Na2ZrSiO5 (P21/c): theory against experiment

Volume
- calculated, r2SCAN meta-GGA: 12.55 Å³/atom
- experiment: 12.52 Å³/atom (diffraction)